Computed values

Within DFT (r2SCAN), Sr3BiCoO6 in R-3c is found to have a magnetic moment of 0.00 μB/atom.

Ga2PN in R3m was studied in DFT (LDA), where its density of states within about 0.2 eV of the Fermi level equals 0.082 states/eV per atom.

Within DFT (r2SCAN), FePt in Pm-3m (remark: not the ground state; without LO-TO splitting) is found to have a highest zone-center phonon of 167 cm-1.

Within PBE+D3(BJ), SnSiO4 in P2 ([100] axis strained uniaxially by -1.5%) is found to have an electron effective mass of 0.48 m_e.

In experiments on YAlO3 (P63/mmc), the volume is 12.34 Å³/atom (diffraction). Within DFT-PBE, YAlO3 in R-3c is found to have a volume of 10.4 Å³/atom.

Within GFN1-xTB (tight binding), Sn2Ge3Si3 in Cm (-1.2% uniaxial strain along [100]) is found to have an energy relative to the unstrained cell of 1.129 meV/atom and a uniaxial stress, positive in tension of -1.160 GPa.

When SiO2 (amorphous, fused silica) is measured, the band gap is 9.0 eV (298 K). Within DFT-PBE, SiO2 in P1 is found to have a computed band gap of 5.75 eV.

Within DFT-PBEsol, Ba3ZrTi2Se9 in P4mm ((100) biaxial strain, ε = -1.2%) is found to have a computed band gap of 0.00 eV.

Within GFN1-xTB (tight binding), WS2 in P6_3/mmc (+3.6% equibiaxial strain in (0001), other strain components zero) is found to have a lowest optical phonon at the zone centre (negative if imaginary) of 19.64 cm⁻¹.

Pd4Pt2Si3 in Amm2 was studied in LDA+SOC, where its density of states within about 0.2 eV of the Fermi level equals 0.202 states/eV per atom.

ZnHfO3 in R3c ((11-20) biaxial strain, ε = +2%) was studied in SevenNet-l3i5 (machine-learned potential), where its volume equals 12.2 Å³/atom.

Within PET-MAD-S 1.6 (machine-learned potential), Te2MoS9 in Cmmm is found to have a volume of 28.0 Å³/atom.

Experimentally, unstrained InSb (F-43m) has a volume of 33.98 Å³/atom (diffraction). rock-salt InSb in Fm-3m (+0.5% uniaxial strain along [111]) was studied in DFT (r2SCAN), where its volume equals 28.2 Å³/atom.

Within DFT-PBE, WFe in Cmmm (remark: doubtful: it includes the strain energy of another functional's geometry) is found to have a formation energy of 0.15 eV/atom.

Within DFT (LDA), BaSrZr2O6 in Pmm2 (remark: doubtful: it includes the strain energy of another functional's geometry) is found to have a formation energy of -3.65 eV/atom.

Within DFT (LDA), In2PSb in P-4m2 is found to have a shear modulus (Hill average) of 25.20 GPa, a Young's modulus (Hill average) of 65.81 GPa, an elastic constant C11 of 94.81 GPa, an elastic constant C12 of 30.59 GPa, an elastic constant C13 of 44.93 GPa and an elastic constant C33 of 77.83 GPa.